First-principles data

* Ga<sub>2</sub>AlSb<sub>3</sub> [I-4m2]: GLLB-SC orientationally averaged effective hole mass (harmonic average) 0.102 mₑ
* hcp Ag [P63/mmc], +1% uniaxial strain along [1-100]: SCC-DFTB (tight binding) atomic volume 19.3 Å3/atom; vs expt.: unstrained Ag (P63/mmc): volume = 17.81 Å³/atom (diffraction)
* rock salt NaI, under 2 GPa: PET-OMAD-S (machine-learned potential) polycrystalline longitudinal elastic wave velocity v<sub>l</sub> 3.130 km/s, transverse elastic wave velocity in the polycrystal 1.670 km/s, Debye characteristic temperature from elastic data 179.2 K; vs expt.: NaI (NaCl structure, Fm-3m) at ambient pressure: longitudinal speed of sound = 2.731 km/s (polycrystal, derived from elastic constants and density, VRH average), transverse speed of sound = 1.518 km/s (polycrystal, derived from elastic constants and density, VRH average); NaI (cubic, Fm-3m) at ambient pressure: Debye temperature = 164 K (single crystal)
* rock salt HfN [Fm-3m]: PET-OMAD-S (machine-learned potential) bulk modulus 264 GPa; vs expt.: bulk modulus = 306 GPa (rock salt, from single-crystal elastic constants)
* hexagonal WC [P-6m2]: rVV10 ρ<sub>0</sub> × λ (∥ c) 30.23 10⁻¹⁶ Ω m²
* zinc blende InP [F-43m], under 8 GPa: hybrid DFT (HSE06) calculated band gap 2.06 eV; vs expt.: InP (F-43m) at ambient pressure: band gap = 1.34 eV (298 K)
* CuAu-type In<sub>0.5</sub>Ga<sub>0.5</sub>P: GFN1-xTB (tight binding) alloy formation enthalpy from the F-43m parent compounds InP and GaP -126.1 meV atom⁻¹
* cubic NiP<sub>2</sub> [Pa-3]: DFT (PBEsol) (remark: without LO-TO splitting) highest-frequency Γ mode without LO–TO splitting 475 cm⁻¹
* TaWN [P4/nmm]: DFT (r2SCAN) (remark: doubtful: it includes the strain energy of another functional's geometry) formation enthalpy -0.83 eV atom⁻¹
* rutile SnO2 [P42/mnm]: PBE0 calculated band gap 3.38 eV; vs expt.: band gap = 3.5 eV (rutile)
* A15 Zr<sub>3</sub>Au: DFT (PBEsol) bulk modulus 130 GPa
* LaPd [Cmcm]: vdW-DF2 formation enthalpy -0.97 eV atom⁻¹; vs expt.: formation enthalpy = -150 kJ/mol (298 K, high temperature calorimetry)
* ordered In<sub>0.5</sub>Al<sub>0.5</sub>P [P-4m2], (100)-plane biaxial strain: +2.4%, cell clamped out of plane: PET-OMat-S (machine-learned potential) strain energy 13.64 meV atom⁻¹, average in-plane normal stress (+ tensile, − compressive) 3.694 GPa
* ordered K<sub>0.75</sub>Na<sub>0.25</sub>I [Pm-3m]: DFT (r2SCAN) orientationally averaged effective hole mass (harmonic average) 0.974 mₑ
* BaAlSiH [P3m1]: PBE0@PBE calculated band gap 1.72 eV
* Ti<sub>2</sub>CuAg [P4/mmm]: DFT (PBEsol) density of states within about 0.2 eV of the Fermi energy 1.254 states/eV per atom, intraband plasma frequency ω<sub>p</sub> (isotropic average) 5.627 eV, ħω_p,ab 6.181 eV, ħω_p,c 4.312 eV, direction-averaged resistivity scaling figure of merit (ρ<sub>0λ</sub>) 6.441 10⁻¹⁶ Ω m², ρλ perpendicular to the c-axis 5.313 10⁻¹⁶ Ω m²